Computed values

optB86b-vdW gives NbTaCN (space group P3m1) (biaxial ε_∥ = -3.6%, (10-10) plane) a volume of 13 Å³/atom.
Experiment gives unstrained MoN (P63mc) a volume of 10.01 Å³/atom (diffraction). MACE-MPA-0 (machine-learned potential) gives δ-MoN (space group P63mc) (biaxial ε_∥ = +1%, (0001) plane) a volume of 10 Å³/atom.
GFN1-xTB (tight binding) gives SnGe4Si7 (space group Cm) a calculated E_gap of 0.0 eV.
As measured, SrTiO3 (I4/mcm) has a band gap of 3.2 eV (single crystal, 4.2 K, spectroscopic ellipsometry). WC predicts that tetragonal SrTiO3 (space group I4/mcm) has a calculated smallest valence-to-conduction band gap at the same k-point of 1.857 eV.
BLYP gives L12 Au3Ag (+1.5% biaxial strain parallel to (001), zero out-of-plane strain) a density of electronic states g(E) within roughly 0.2 eV on either side of the Fermi level of 0.301 states/eV per atom, a mean carrier speed at the Fermi energy of 10.40 10⁵ m/s, a strain energy per atom of 5.428 meV per atom and an average in-plane stress (tensile positive) of 2.776 GPa.
PBEsol predicts that GaAl2As3 (space group P3m1) has a bulk modulus B of 71 GPa.
PBEsol predicts that LiC (space group Immm) (biaxial ε_∥ = -1.2%, (001) plane) has a static dielectric constant κ of 6.
LDA predicts that ZnSnO2 (space group P4mm) has a calculated E_gap of 1.4 eV.
Experimentally, CoCl2 (R-3m) has a density of 3.36 g/cm³ (hexagonal, 298 K) and a = 3.553, c = 17.41 Å (CdCl2 type, 298 K). rev-vdW-DF2 gives CdCl2-type CoCl2 (space group R-3m) a ρ of 3.595 g/cm³, a ⟨d_NN⟩ of 2.415 Å, a cell length a of 3.479 Å, a lattice parameter c of 17.16 Å and an average of the 6 shortest interatomic distances from the Co site of 2.415 Å.
PET-OMat-S (machine-learned potential) predicts that NiPtCo2Si4 (space group Pm) has a polycrystalline shear modulus in the Voigt-Reuss-Hill approximation of 76.92 GPa and a VRH Young's modulus of 201.8 GPa.
AM05 predicts that LiCr3O8 (space group Pnnm) (spins ferromagnetic) has a calculated E_gap of 0.5 eV.
PBEsol predicts that V4C3N (space group Pm-3m) has a ρ of 6.032 g/cm³, a ⟨d_NN⟩ of 2.059 Å, a cell length a of 4.119 Å and an average of the 6 shortest interatomic distances from the V site of 2.059 Å.
Measurements on unstrained Cu2As2O7 (C2/c) find a volume of 12.40 Å³/atom (293 K, diffraction). PBE predicts that Cu2As2O7 (space group C2) (biaxial ε_∥ = +1%, (100) plane) (remark: not the ground state) has a volume of 13 Å³/atom.
PBEsol gives LiLaNb2O7 (space group I-4m2) a ΔE_f of -2.9 eV atom⁻¹.
r2SCAN predicts that YSe (space group Fm-3m) (in the unit cell of YS) has a density of states at the Fermi level of 0.425 states/eV per atom and a mean carrier speed at the Fermi energy of 9.724 10⁵ m/s.
LDA gives WCoSi (space group P3112) a density of electronic states g(E) within roughly 0.2 eV on either side of the Fermi level of 0.760 states/eV per atom.
HSE06@PBE gives W2ZnCdO8 (space group P2) a calculated E_gap of 4.7 eV.
PBE gives ReWO6 (space group P4/mmm) (in the unit cell of WMoO6) a density of electronic states g(E) within roughly 0.2 eV on either side of the Fermi level of 0.168 states/eV per atom.
HSE06@PBE gives Al2PAs (space group P3m1) a calculated E_gap of 2.4 eV.
HSE06@PBE predicts that Ag2AlGaSe4 (space group I-4) has a calculated E_gap of 1.8 eV.
r2SCAN predicts that a free-standing 2D crystal of ZrS2 has a conduction band minimum below the vacuum level of 5.3 eV.
HSE03 gives NbLuO4 (space group P-4m2) a calculated E_gap of 2.7 eV.
MACE-MPA-0 (machine-learned potential) predicts that Sc2AlLaO6 (space group P-3m1) has a ΔE_f of -3.2 eV atom⁻¹.
PET-OMat-S (machine-learned potential) gives HfSnO4 (space group P4/mmm) a volume of 11 Å³/atom.